Computed values

We ran r2SCAN+D3(BJ)-ATM on neutral V_Al (site 1 of 2) in In5GaAl2As8 (space group #6) (32-site supercell) (remark: doubtful: the moment doesn't fit the electron count, so bands are partly filled on this k-mesh) and found that its computed widest band gap in the vicinity of the Fermi level is 0.480 eV and its computed occupied-unoccupied gap is 0.000 eV. In the lab, TiS2 (P-3m1) shows a band gap of 0.3 eV (give or take 0.1, an indirect gap, at an unstated temperature, by angle-resolved photoemission, on a nearly stoichiometric sample). We ran HSE06+D3(BJ) on 1T-TiS2 and found that its computed widest band gap in the vicinity of the Fermi level is 0.422 eV and its computed occupied-unoccupied gap is 0.422 eV.